Simulation summary

r2SCAN+rVV10 run on FeRbS2 (C2/c, #15) finished: maximum on-site magnetic moment = 3.24 Bohr magnetons, μ_0M_s = 0.00 T; vs observed: ordered moment 1.8 μB (powder, for Fe, neutron diffraction)
a learned potential, which relaxed it where DFT didn't run on Cu3MoO6 (P1, #1) finished: MLFF-relaxed volume = 10.76 A^3/atom, ΔE_f (MLIP-only relaxation) = -1.173 eV/atom, energy above hull (E_hull) from relaxation with only a machine learning interatomic potential = 90 meV per atom
r2SCAN+U run on Ni3Fe2O6 (C2/m) finished: maximum on-site magnetic moment = 3.96 Bohr magnetons, μ_0M_s = 0.85 T, E(lowest non-FM order) − E(FM) = -93.7 meV per magnetic atom
HSEsol run on RbPSe3 (P3121) finished: enthalpy of formation = -0.6 eV/atom
DFT (r2SCAN) run on As3La2Si (Ibam, #72) finished: atomic volume = 25 A^3/atom
DFT-PBE run on LiCoPdF6 (R3) finished: calculated density = 4.20 g cm⁻³, decomposition energy (negative if stable) = 27 meV per atom, cohesive energy E_c = 3.74 eV/atom
r2SCAN+U+rVV10 run on K2V2HCl5 (Amm2) finished: enthalpy of formation = -1.6 eV/atom
r2SCAN+rVV10 run on Cs2NaSbSe4 (Fddd, #70) finished: net spin moment = 0.0 μB per atom
hybrid DFT (HSE06) run on AgF4Lu (Cm, #8) finished: calculated minimum vertical gap between the valence and conduction bands = 4.46 eV, calculated density = 7.77 g cm⁻³, decomposition energy (negative if stable) = 19 meV per atom
r2SCAN linear response run on CuLi2Mn3P3 (P4/nmm, #129), transition: Néel finished: paramagnetic Curie temperature θ_p from linear-response theory = -3033 K
DFT-PBE run on BeN3Sr (P4/mbm, #127) finished: atomic volume = 13 A^3/atom
DFT (r2SCAN) run on As2KMo2 (I4/mmm, #139) finished: calculated density = 5.69 g cm⁻³, cohesive energy E_c = 3.96 eV/atom, DOS(E_F) = 0.14 per eV per atom
DFT (r2SCAN) run on SrCaSb (I4/mmm), no spin finished: calculated density = 3.99 g cm⁻³, cohesive energy E_c = 3.26 eV/atom
r2SCAN+rVV10 run on Be2LiN3Sr2 (Immm, #71) finished: atomic volume = 15 A^3/atom
DFT (r2SCAN) run on CuSiTi (P-62m, #189) finished: shear modulus of elasticity = 100 GPa, Young's modulus E = 246 GPa
DFT (r2SCAN) run on ClLuO (R-3m, #166) finished: high-frequency dielectric constant ε_∞ (r2SCAN) = 3.34
r2SCAN+U run on LiNiFe4O8 (R3m) finished: enthalpy of formation = -1.6 eV/atom
DFT (r2SCAN) run on Ca3NiTcO6 (R-3c) (remark: the magnetic order is undecided) finished: maximum on-site magnetic moment = 1.60 Bohr magnetons, μ_0M_s = 0.09 T, E(lowest non-FM order) − E(FM) = -29 meV per magnetic atom
r2SCAN+D4 run on HfI6Nb (P-62m, #189), ISPIN = 1 finished: calculated band gap = 0.1 eV
DFT (r2SCAN) run on BiKPb (Imm2, #44) finished: enthalpy of formation = -0.4 eV/atom
r2SCAN+rVV10 run on AlBr7MgTl (P-3, #147) finished: net spin moment = 0.0 μB per atom
DFT (r2SCAN) run on CdI2-type I2Pb finished: enthalpy of formation = -0.8 eV/atom; vs observed: formation enthalpy -42 kcal/mol, or -0.607 eV/atom (298 K)
r2SCAN+rVV10 run on I2Zr (Pnma, #62) finished: calculated density = 5.91 g cm⁻³, decomposition energy (negative if stable) = -57 meV per atom, cohesive energy E_c = 4.01 eV/atom
DFT-PBE run on BC2V3 (Cmcm, #63) finished: shear modulus of elasticity = 190 GPa, Young's modulus E = 465 GPa